Calculated properties

compound & symmetry & case & functional & result & measured \\
\hline
Zn$_4$SbPI$_2$ (103) surface & I$\bar{4}$2m, #121 & - & r2SCAN+rVV10 & surface formation energy 0.44 J m-2 & - \\
Lu$_2$CN & P4/mmm, #123 & - & G0W0 from r2SCAN & G0W0 quasiparticle lifetime of electrons 2 eV above the Fermi level 6.0 fs; inelastic mean free path of electrons at 2 eV from one-shot GW 5.4 nm; inelastic mean free path of electrons at 5 eV from one-shot GW 2.4 nm; hot-hole lifetime at 2 eV (G0W0) 2.2 fs; G0W0 hole inelastic mean free path at 2 eV 0.7 nm & - \\
calcium-ferrite-type CaGa$_2$O$_4$ & Pnma, #62 & - & HSE06 hybrid DFT & volume per atom 10.3 Å^3/atom & CaGa2O4 (P21/c): volume = 13.29 Å³/atom (diffraction) \\
Sc$_5$As$_2$Te$_4$ (101) surface & P2/m, #10 & - & r2SCAN meta-GGA & surface formation energy 0.63 J m-2 & - \\
AgAlGe$_2$As$_4$ & I$\bar{4}$, #82 & - & r2SCAN meta-GGA & mass density 5.13 g cm⁻³; ΔE vs. competing phases 64 meV atom⁻¹; cohesive energy 3.34 eV/atom & - \\
Zn$_{13}$Sb$_{10}$ & C2, #5 & temperature: 600, bands: hse06 & Boltzmann transport with scattering in proportion to the density of states (r2SCAN's bands fitted to HSE06's, with spin-orbit coupling) & thermoelectric power of the undoped compound at 600 K, with relaxation time inversely proportional to the density of states -24 μV/K & - \\
W$_8$Mo$_3$Te$_6$S$_{16}$ & P321, #150 & - & HSE06+D3 & calculated band gap E$_g$ 1.21 eV & - \\
Sr$_2$Bi$_2$ZnTi$_3$O$_{12}$ (20$\bar{1}$) surface & C2, #5 & - & r2SCAN meta-GGA & surface formation energy 1.09 J m-2 & - \\
VSbO3 & Pnma & - & r2SCAN+U & lowest Γ-point optical vibrational wavenumber 91 cm⁻¹ & - \\
Li$_2$WO$_4$ & C2, #5 & - & r2SCANh & static dielectric constant ε$_0$ 12.8 & Li2WO4 (R-3): static permittivity = 5.5 (ceramic, microwave frequency, sintered at 640 C) \\
2H-VS$_2$ & P6$_3$/mmc, #194 & - & r2SCAN+rVV10 & elastic shear modulus 29 GPa; modulus of elasticity 73 GPa & - \\
NaGe$_2$Br$_5$ & C2, #5 & - & r2SCAN+rVV10 & volume per atom 29.9 Å^3/atom & - \\